Calculated properties

Cl6Rb2Zr [I4/m] by DFT-PBEsol => volume 29 Å³/atom [experiment: Cl6Rb2Zr (Fm-3m): volume = 29.29 Å³/atom (diffraction)]
Si35C33O2 [P3], far pair by GFN1-xTB (tight binding) (remark: doubtful: it includes the strain energy of another functional's geometry) => interaction energy of the pair (negative for attraction) 0.946 eV
MgPbSnSe3 [P3m1] by DFT-HSE06 => calculated smallest direct gap 0.653 eV, hole mass (harmonic mean over directions) 0.184 m_e
LuScCu2O2SeS [Imm2] by DFT-r2SCAN => mean distance from S to its 4 nearest neighbours 2.404 Å
NiPdSn2(10-10) slab [P-3m1], 10.4 Å film by DFT-PBEsol => work function 4.4 eV
K2RhF6 [P-3m1] by DFT-PBEsol => formation energy -2.2 eV/atom
Co3MoSi5(11-20) slab [P3m1], 5.7 Å film by DFT-r2SCAN => mean distance to the nearest neighbour 2.267 Å, distance between the film's outermost nuclei 3.969 Å, shortest distance between two atoms 2.236 Å
Co2PdAl3 [P4/mmm], (110) surface, 7.9 Å film by DFT-PBEsol => magnetic moment 0.1 μB/atom